{"compound": "rhombohedral Bi", "space_group": "R-3m", "system": "-0.8% biaxial strain in the (11-20) plane", "method": "PET-OMat-S (machine-learned potential)", "remark": "without LO-TO splitting", "top optical phonon [cm-1]": 100, "observed": "unstrained Bi (rhombohedral, R-3m): highest zone-centre phonon = 100 cm⁻¹ (inelastic neutron scattering)"}
{"compound": "RhLuF₆", "space_group": "R3̄", "method": "GGA-PBEsol", "remark": "without LO-TO splitting", "top optical phonon [cm-1]": 620}
{"compound": "2H-ZnSe", "method": "GGA-PBEsol", "remark": "without LO-TO splitting", "top optical phonon [cm-1]": 214, "observed": "ZnSe (zinc blende, F-43m): highest zone-centre phonon = 205 cm⁻¹ (powder, 300 K, Raman scattering)"}
{"compound": "GeTe", "space_group": "I4/m", "method": "r2SCAN+rVV10", "remark": "without LO-TO splitting", "top optical phonon [cm-1]": 206, "observed": "GeTe (rhombohedral ferroelectric, R3m): highest zone-centre phonon = 127 cm⁻¹ (Raman scattering)"}